According to GFN1-xTB (tight binding), ordered WS$_{0.75}$Se$_{1.25}$ in Cm, No. 8 (Cm ordered phase, 40% dissimilar pairs) has a mean atomic volume of 18.0 Å³/atom.

According to DFT-PBEsol, Cd$_2$SnGeO$_6$ in R3, No. 146 has a mean atomic volume of 11.4 Å³/atom.

At the PET-MAD-S 1.6 (machine-learned potential) level, PtNiGeSi in P2$_1$/m, No. 11 (-1.5% axial strain in the [010] direction) shows a mean atomic volume of 14.2 Å³/atom.

According to MACE-MPA-0 (machine-learned potential), Nb$_4$CN$_3$ in P-6m2, No. 187 has a mean atomic volume of 11.1 Å³/atom.

According to DFT-r2SCAN, ScAu$_2$FeO$_4$ in C2/m, No. 12 has a mean atomic volume of 13.2 Å³/atom.

At the PET-OMat-S (machine-learned potential) level, ordered GdGe₀.₅Si₀.₅ in Amm2, orthorhombic (under biaxial strain of -1.6% in the (001) plane) shows a mean atomic volume of 22.6 Å³/atom.

In experiments on unstrained SnTe (Fm-3m), the volume is 31.11 Å³/atom (diffraction). According to DFT-PBEsol, NaCl-type tin telluride (+0.8% axial strain in the [110] direction) has a mean atomic volume of 31.2 Å³/atom.

At the MACE-MPA-0 (machine-learned potential) level, InGa$_7$P$_5$As$_3$ in Cm, No. 8 (+2% axial strain in the [010] direction) shows a mean atomic volume of 22.8 Å³/atom.

At the PET-OMat-S (machine-learned potential) level, CrFe$_3$O$_6$ in R3, No. 146 (biaxially strained by -2% in the (0001) plane) shows a mean atomic volume of 10.3 Å³/atom.

At the PET-MAD-S 1.6 (machine-learned potential) level, AlBSb2 in R3m shows a mean atomic volume of 23.6 Å³/atom.

Experimentally, AgCd (Pm-3m) has a volume of 18.46 Å³/atom (diffraction). According to PBE+D3(BJ), AgCd in Pm-3m has a mean atomic volume of 18.4 Å³/atom.

According to WC, ordered Hf$_{0.5}$Ti$_{0.5}$B$_2$ in P6/mmm, No. 191 (+3.6% axial strain in the [0001] direction) has a mean atomic volume of 9.3 Å³/atom.

According to PBE+D3(BJ), ordered Sn$_{0.375}$Ge$_{0.375}$Si$_{0.25}$ in Pmm2, No. 25 (+2% axial strain in the [010] direction) has a mean atomic volume of 27.2 Å³/atom.

According to PET-OMat-S+D3(BJ) (machine-learned potential), LuYAl₂O₆ in Fm3̄m, cubic (P = 8 GPa) has a mean atomic volume of 9.6 Å³/atom.

At the DFT-PBEsol level, CPb3 in Pm (-3.6% uniaxial strain along [100]) shows a mean atomic volume of 28.1 Å³/atom.

According to DFT-PBE, Ag$_3$Ni in Pm-3m, No. 221 has a mean atomic volume of 16.0 Å³/atom.